PET-OMat-S (machine-learned potential) run on orthorhombic PdTiSi2 (space group Pmc21) finished: volume = 15.0 Å³ per atom
LDA run on titanium monosilicide, (010) thin film, ≈9 Å thick, Si → Cu substitution at the outermost Si sites finished: work function = 4.17 eV
rVV10 run on trigonal Mo2S2SeTe (space group P3m1), bismuth substituting for selenium (site 1 of 2), 1/6 substitution finished: lattice constant a = 3.347 Å, lattice constant c = 26.34 Å, mean distance from the doped site to its 3 nearest neighbours = 2.908 Å, change in volume per atom = 1.176 %
EAM (force field) run on FePt2Ni2 (space group R-3m) (remark: without LO-TO splitting) finished: highest zone-center phonon frequency = 284 cm⁻¹
PBE+D3(BJ) run on wurtzite CdTe (space group P63mc), (11-20) surface, 9.2 Å film finished: calculated smallest direct gap = 1.726 eV [measured: CdTe (P63mc): band gap 1.47 eV (film, UV-Vis absorption)]
PBEsol run on triclinic AlGaN2 (space group P1), carbon substituting for nitrogen (site 3 of 6), 1/12 substitution (remark: doubtful: it relaxed to a cell whose proportions differ from the given one's by over 8%) finished: substitution energy = 4.70 eV
Stillinger-Weber (force field) run on rhombohedral Zn3Cd2S5 (space group R3m) finished: volume = 21.7 Å³ per atom
PBE run on trigonal Zn3Cd3Mg2O8 (space group P3m1) finished: calculated widest gap near the Fermi level = 0.323 eV, calculated gap between filled and empty levels = 0.323 eV
LAK run on Ag2GeS3 (space group Cmc21), (100) surface, 17.5 Å film (remark: doubtful: it includes the strain energy of another functional's geometry) finished: surface energy = 0.26 J/m²
PBEsol run on hexagonal zirconium nitride (space group P63/mmc), neutral nitrogen vacancy, simulation box of 36 atoms finished: density of states within about 0.4 eV of the Fermi level = 0.290 states/eV per atom
r2SCAN+rVV10 run on monoclinic NbTaPdS6 (space group Cm) finished: density of states within about 0.2 eV of the Fermi level = 0.120 states/eV per atom
PBEsol run on orthorhombic HgCuLiI4 (space group P222) finished: hole mass (harmonic mean over directions) = 0.624 m_e
PBEsol run on cubic Co4NbTa (space group F-43m), neutral tantalum vacancy, simulation box of 24 atoms (remark: doubtful) finished: net spin moment of the cell = 0.030 μB, largest spin moment on one atom = 0.003 μB, spin polarisation near the Fermi level = -7.84 %
MS2 run on trigonal ZnTa2S4 (space group P-3m1), cadmium substituting for zinc, 1/4 substitution (remark: doubtful: it includes the strain energy of another functional's geometry) finished: substitution energy = 0.67 eV
GFN1-xTB (tight binding) run on Ti2ZrSSe5 (space group P3m1), neutral Se interstitial, 36-atom cell finished: density of states within about 0.4 eV of the Fermi level = 0.903 states/eV per atom
SevenNet-l3i5 (machine-learned potential) run on In3Ga2P4As (space group R3m) finished: lowest optical phonon at the zone centre (negative if imaginary) = 46.43 cm⁻¹
AM05 run on rhombohedral Ga4C3 (space group R-3m), neutral interstitial carbon, 28-atom cell, C-rich growth conditions (remark: doubtful: it includes the strain energy of another functional's geometry) finished: formation energy = 4.05 eV
optB88-vdW run on NbRh (space group P4/mmm), (110) surface, 8.0 Å film finished: calculated band gap = 0.00 eV [measured: bulk NbRh (L1_0, P4/mmm): band gap 0 eV (a metal, no gap)]
LDA run on monoclinic SnZrSe4 (space group P2/m), 2D sheet, 2-layer-thick film finished: work function = 6.08 eV
revPBE run on scheelite-type yttrium orthovanadate (space group I41/a), (0 0 1) face, 5.7 Å thick film finished: electron affinity = 3.97 eV
PBE+D3(BJ) run on cubic BiPbAu4 (space group F-43m), neutral interstitial lead, 24-atom host supercell, chemical potentials taken from the elemental phases (remark: doubtful: it includes the strain energy of another functional's geometry) finished: formation energy = 1.66 eV
r2SCAN run on trigonal WHfCN (space group P3m1) finished: density of states within about 0.4 eV of the Fermi level = 0.361 states/eV per atom
LDA (VWN) run on rock-salt cobalt monohydride finished: density of states within about 0.4 eV of the Fermi level = 0.715 states/eV per atom, spin polarisation near the Fermi level = -54.88 %, largest spin moment on one atom = 1.150 μB [measured: ordered moment 1.3 μB (powder, for Co)]
HSE06@PBE run on WSSe, neutral antisite sulfur on the tungsten sublattice in a sheet, simulation box of 36 atoms (remark: doubtful) finished: ionization potential = 5.36 eV